First-principles data

| compound | space group | case | functional | remark | result | experimental value |
|---|---|---|---|---|---|---|
| Mn5Co | Amm2 | - | SevenNet-0 (machine-learned potential) | - | Voigt–Reuss–Hill shear modulus 56.15 GPa; VRH Young's modulus 155.5 GPa; Hill-averaged Poisson ratio 0.385; speed of sound (longitudinal, polycrystalline) 5.944 km/s; polycrystalline transverse sound velocity 2.572 km/s; Debye temperature ΘD from the average sound velocity 390.4 K | - |
| Cr2InC | R3m | - | DFT-LDA | doubtful: it includes the strain energy of another functional's geometry | ΔEf 0.01 eV/atom | - |
| In3Cu2Co2Sb3 | P3m1 | - | optPBE-vdW | - | density of states N(E) averaged over approximately EF ± 0.2 eV 0.549 states/eV per atom | - |
| Cu2PbS2Te | Imm2 | - | HSE | - | density of states N(E) averaged over approximately EF ± 0.2 eV 0.573 states/eV per atom | - |
| L10 AuCu | P4/mmm | -4.5% biaxial strain in the (100) plane | EAM (force field) | - | average volume per atom 14.0 Å³ per atom | unstrained AuCu (P4/mmm): volume = 14.39 Å³/atom (diffraction) |
| NaMnSb2 | P4/nmm | - | r²SCAN | - | ΔEf -0.28 eV/atom | - |
| PdPt3Sn8 | Pm-3m | - | LAK | doubtful | refractive index at a wavelength of 589 nm 3.817; refractive index at a wavelength of 193 nm 1.210 | - |
| PbMoF6 | R-3m | - | SevenNet-0 (machine-learned potential) | - | single-crystal elastic constant C11 42.80 GPa; single-crystal elastic constant C12 97.32 GPa; single-crystal elastic constant C13 38.53 GPa; single-crystal elastic constant C33 89.58 GPa; single-crystal elastic constant C44 -11.18 GPa | - |
| ordered Ga0.75Al0.25Sb | Cm | - | r²SCAN | - | electron effective mass m* 0.05 m₀ | - |
| HfPt2 | I4/mmm | - | GGA-PBEsol | - | single-crystal elastic constant C13 168.9 GPa; single-crystal elastic constant C33 332.0 GPa; single-crystal elastic constant C44 76.96 GPa; Hill-averaged Poisson ratio 0.396 | - |
| SrGaTaS5 | C2/c | - | vdW-DF-cx | - | average volume per atom 22.9 Å³ per atom | - |
| In4NPSb2 | R3m | - | r²SCAN | - | theoretical density 5.649 g cm⁻³; average nearest-neighbour interatomic distance 2.509 Å; unit cell dimension a 4.236 Å; lattice constant c 42.43 Å; mean first-shell distance ⟨R⟩ for the In site 2.616 Å | - |